DFT results

## rock-salt YSe (Fm-3m), -3% (001) biaxial strain
GGA-PBEsol results
V/N: 22 Å³ per atom
expt.: unstrained YSe (Fm-3m): volume = 23.19 Å³/atom (diffraction)

## HfS3, sheet, biaxially strained in plane by +2.4%
GGA-PBEsol results
ionization energy: 6.0 eV